r2SCAN+rVV10 predicts that hexagonal Fe6InGaB in P-6, no. 174 (ferromagnetic configuration) has a volume of 12.4 Å³/atom.

MACE-MPA-0 (machine-learned potential) predicts that trigonal Mo3Si5C8 in P3m1, no. 156 has a volume of 11.3 Å³/atom.

PET-OMAD-S (machine-learned potential) predicts that cubic Ir7In in Fm-3m, no. 225 has a volume of 14.6 Å³/atom.

HSEsol+SOC predicts that trigonal CoPtPd2Si5 in P3m1, no. 156 (+3% uniaxial strain parallel to [0001]) has a volume of 14.9 Å³/atom.

hybrid DFT (HSE06) gives CaBi2ZrO6 in R3 (at 8 GPa) a volume of 13.9 Å³/atom.

DFT (r2SCAN) gives hexagonal HfSn2 in P6422, no. 181 a volume of 22.2 Å³/atom.

rev-vdW-DF2 gives trigonal SnTiS3Te in P3m1, no. 156 a volume of 23.1 Å³/atom.

As measured, C10H12O8 (P-1) at ambient pressure has a volume of 9.93 Å³/atom (295 K, diffraction). PET-OMAD-S+D3(BJ) (machine-learned potential) gives triclinic C10H12O8 in P-1, no. 2 (P = 1 GPa) a volume of 8.8 Å³/atom.

PET-OMAD-S (machine-learned potential) gives monoclinic Li7Mg5Ni4Ag2 in Cm, no. 8 a volume of 14.8 Å³/atom.

DFT (r2SCAN) gives tetragonal ordered Ta1.5Nb0.5Mo in I4/mmm, no. 139 (+0.5% (001) biaxial strain) a volume of 17.2 Å³/atom.

hybrid DFT (HSE06) predicts that tetragonal PbHg4Te5 in I-4m2, no. 119 has a volume of 37.7 Å³/atom.

PET-OMAD-S (machine-learned potential) gives rhombohedral vanadium(III) sulfide in R-3c, no. 167 a volume of 14.9 Å³/atom.